First-principles data

With GGA-PBEsol, we obtain for AlCu4ZnZr2 (space group P-3m1) (remark: without LO-TO splitting) a maximum zone-center phonon frequency (no LO-TO splitting) of 323 cm⁻¹. With rVV10, we obtain for 3R-MoS2 (space group R3m) (remark: without LO-TO splitting) a maximum zone-center phonon frequency (no LO-TO splitting) of 440 cm⁻¹. Experiment gives MoS2 (P63/mmc) a highest zone-centre phonon of 470 cm⁻¹ (300 K, infrared reflectivity).